Computed values

1. ZnSiO3 [C2/m]: PBE0 calculated max. energy gap near EF 5.808 eV, calculated E_gap (HOMO-LUMO) 5.808 eV
2. TiSnS2Se2 [#12], 2D sheet, 1 ML: LDA ΔEf -0.75 eV/atom
3. tungsten carbide [#63]: PET-OMAD-S (machine-learned potential) ΔEf 0.34 eV/atom; vs lab value: WC (hexagonal, P-6m2): formation enthalpy = -9.1 kcal/mol
4. layered hexagonal aluminum nitride [#194]: r2SCAN+D3(BJ) calculated min. direct gap 4.114 eV; vs lab value: AlN (F-43m): smallest direct gap = 5.93 eV (film, spectroscopic ellipsometry)
5. PdAu2Cu3Sn6 [#146]: PBEsol ΔEf -0.21 eV/atom
6. (11-20) magnesium germanium nitride surface [#156], 6.4 Å thick film: HSE06@PBE calculated bandgap 2.25 eV; vs lab value: MgGeN2 (Pna21): band gap = 4.28 eV (film, optical transmittance)
7. Al3PAsSb [#156]: r2SCAN lattice parameter a 4.079 angstrom, lattice parameter c 10.04 angstrom
8. (11-20) strontium subnitride surface [#166], 9.6 Å thick film: PBEsol DOS within ~0.2 eV of EF 0.413 states/eV per atom